Computed values

Formula; Symmetry; Theory; Volume [Å³/atom]; experiment
TlAsP2Se6; P21; GGA-PBEsol; 25.7; -
ZnHg3Se4; Cm; r²SCAN; 27.7; -
Ag3Cu2; I4/mmm; MEAM (force field); 14.8; -
Y3Pd2Al; P4/mmm; GGA-PBEsol; 21.5; -
TiNb3CN3; R3m; GGA-PBEsol; 10.4; -
PtAu4Ag; Cmc21; r²SCAN; 17.1; -
MgCd2S2Se; Imm2; r2SCAN+SOC; 25.6; -
Ag3AuAl2; Amm2; r²SCAN; 16.4; -
Pt6S7O; R32; GGA-PBEsol; 18.3; -
ZnTe; R-3m; rVV10; 28.8; ZnTe (F-43m): volume = 28.22 Å³/atom (diffraction)
Y2MnGa3; P63/mmc; r²SCAN; 19.4; -
RbGdSe2; R-3m; PET-OMat-S (machine-learned potential); 31.9; volume = 30.84 Å³/atom (153 K, diffraction)
BaCuGe3; Fmm2; r²SCAN; 21.2; -
Fe2SnF6; C2/m; GGA-PBEsol; 13.9; -
In2Sn5; Immm; r²SCAN; 27.7; -
LiAl3Cu12; Im-3m; r²SCAN; 12.0; -